{"compound": "bismuth orthoborate (BiBO3)", "space_group": "P2_1/c", "method": "DFT (r2SCAN)", "density [g/cm³]": 6.78, "energy above competing phases [meV/atom]": 0}
{"compound": "Zn2GeO4", "space_group": "P4122", "expt.": "Zn2GeO4 (R-3): volume 13.41 Å³/atom (diffraction)", "method": "r²SCAN+rVV10", "volume [Å³ per atom]": 10}
{"compound": "Ag3Ge5P6", "space_group": "I-43m", "system": "neutral Ag monovacancy, Ag-rich", "method": "DFT (r2SCAN)", "defect formation energy [eV]": 1.0}
{"compound": "ordered Ta0.75Nb0.25As", "space_group": "Pmm2", "system": "(013) surface", "method": "DFT (r2SCAN)", "surface energy [J/m²]": 1.9}
{"compound": "dilithium tungstate (Li2WO4)", "space_group": "Fd-3m", "method": "DFT (r2SCAN)", "electron self-trapping energy [eV]": 1.03, "depth of the self-trapped electron's level [eV]": 2.38, "depth of the level of an electron self-trapped on W [eV]": 2.38}
{"compound": "Sr3SnO", "space_group": "R-3m", "method": "r²SCAN+rVV10", "shear modulus [GPa]": 35, "Young's modulus [GPa]": 83}
{"compound": "CsHf2Te3", "space_group": "P-6m2", "system": "(0001) surface", "method": "DFT (r2SCAN)", "surface energy [J/m²]": 0.3}
{"compound": "brannerite-type zinc metavanadate", "method": "NEVPT2", "energy of Ni²⁺'s ³T2 band [eV]": 0.97, "energy of Ni²⁺'s ³T1(F) band [eV]": 1.68, "energy of Ni²⁺'s ³T1(P) band [eV]": 3.31}
{"compound": "Ag8Pt19Ni8Mg", "space_group": "P-3m1", "method": "DFT (r2SCAN)", "remark": "the magnetic order is undecided", "net moment [μB per atom]": 0.0}
{"compound": "AlBiTeO6", "space_group": "P312", "method": "hybrid DFT (HSE06)", "calculated least direct gap [eV]": 4.01}
{"compound": "Co3As", "space_group": "Cmcm", "method": "DFT (r2SCAN)", "volume [Å³ per atom]": 12}
{"compound": "Hf3Ta5C6N3", "space_group": "P-31m", "system": "(2-1-14) surface", "method": "DFT (r2SCAN)", "work function [eV]": 3.5}
{"compound": "Nb2Ba2O5N", "space_group": "P4/mmm", "system": "metal: Ba", "method": "DFT (r2SCAN)", "reduction limit against Ba [V]": 0.67, "capacity for Ba of the first step of reduction [mAh/g]": 48, "oxidation limit against Ba [V]": 1.47, "capacity for Ba of the first step of oxidation [mAh/g]": 48}
{"compound": "strontium copper borate (SrCu2(BO3)2)", "space_group": "I-42m", "method": "hybrid DFT (HSE06)", "calculated band gap [eV]": 3.8}
{"compound": "dibismuth tetroxide (BiO2)", "space_group": "P4/m", "method": "a learned potential, on slabs that it relaxed and DFT didn't", "mean surface energy of the equilibrium shape, from slabs that a learned potential relaxed and DFT didn't [J/m²]": 0.21, "share of the equilibrium shape on its main form of face, from slabs that a learned potential relaxed and DFT didn't [%]": 80, "flatness of the equilibrium shape, from slabs that a learned potential relaxed and DFT didn't": 1, "elongation of the equilibrium shape, from slabs that a learned potential relaxed and DFT didn't": 2.65, "sphericity of the equilibrium shape, from slabs that a learned potential relaxed and DFT didn't": 0.76}
{"compound": "LaAc3O3(O2)3", "space_group": "P-1", "system": "(20-1) surface", "method": "DFT (r2SCAN)", "remark": "about 0.3 eV less on a face of like energy", "semilocal ionisation energy [eV]": 5.19, "semilocal electron affinity [eV]": 1.60}